Simulation summary

zinc-blende CdSe in F-43m, +2.4% biaxial strain in the (110) plane by PET-OMAD-S (machine-learned potential) → cell volume per atom 28.8 Å3/atom; vs experimental value: unstrained CdSe (P63mc): volume 28.05 Å³/atom (diffraction)